{"formula": "NaV2O4", "sg": "Pmmn, #59", "xc": "r2SCAN+U", "calculated lowest direct bandgap [eV]": 0.32}
{"formula": "alpha-FeSO4", "xc": "r²SCAN", "volume [Å3/atom]": 11.5, "observed": "FeSO4 (Pnma): volume = 11.81 Å³/atom (293 K, diffraction)"}
{"formula": "LiYFeH6", "sg": "F-43m", "xc": "r²SCAN", "volume [Å3/atom]": 8.1}
{"formula": "Ba5O3I4", "sg": "Imm2, #44", "xc": "r²SCAN", "clamped-ion permittivity ε∞ computed with the r2SCAN functional": 3.73}
{"formula": "Nb2O3", "sg": "R-3, #148", "xc": "r²SCAN", "net magnetic moment μ [μB/atom]": 0.00}
{"formula": "HgSe", "sg": "P4_3, #78", "xc": "r²SCAN", "volume [Å3/atom]": 38.6, "observed": "HgSe (F-43m): volume = 28.07 Å³/atom (diffraction)"}
{"formula": "Cr2OsO6", "sg": "P4_2/mnm, #136", "xc": "r2SCAN+U", "E_f [eV/atom]": -1.87}
{"formula": "rock salt ZrS", "sg": "Fm-3m, #225", "xc": "GGA-PBE", "volume [Å3/atom]": 17.9, "observed": "ZrS (P4/nmm): volume = 19.88 Å³/atom (diffraction)"}